{"formula": "HfZrNbN₃", "sg": "P3m1", "case": "under biaxial strain of +1% in the (0001) plane", "xc": "PET-OMat-S (machine-learned potential)", "cell volume per atom [Å3/atom]": 12}
{"formula": "SnSiGe2", "sg": "P-4m2", "xc": "PBE+D3(BJ)", "cell volume per atom [Å3/atom]": 25}
{"formula": "PbB2SiO6", "sg": "R-3", "xc": "MACE-MPA-0 (machine-learned potential)", "cell volume per atom [Å3/atom]": 11}
{"formula": "ZnAl", "sg": "Cm", "case": "under biaxial strain of -1% in the (001) plane", "xc": "MACE-MPA-0 (machine-learned potential)", "cell volume per atom [Å3/atom]": 16}
{"formula": "CaMg₂Sb₂", "sg": "P3̄m1", "case": "under biaxial strain of -1.2% in the (101̄0) plane", "xc": "PBEsol", "cell volume per atom [Å3/atom]": 27, "experimental value": "unstrained CaMg2Sb2 (P-3m1): volume 28.51 Å³/atom (diffraction)"}
{"formula": "CoPtPd₂Si₄", "sg": "Pm", "case": "+1% [010] uniaxial strain", "xc": "MACE-MPA-0 (machine-learned potential)", "cell volume per atom [Å3/atom]": 14}
{"formula": "AgNO₂", "sg": "Imm2", "xc": "LDA", "cell volume per atom [Å3/atom]": 12, "experimental value": "volume 14.10 Å³/atom (diffraction)"}
{"formula": "Bi₂O₂Se", "sg": "I4/mmm", "case": "+1.5% [001] uniaxial strain", "xc": "PBE+D3(BJ)", "cell volume per atom [Å3/atom]": 19, "experimental value": "unstrained Bi2O2Se (I4/mmm): volume 18.49 Å³/atom (diffraction)"}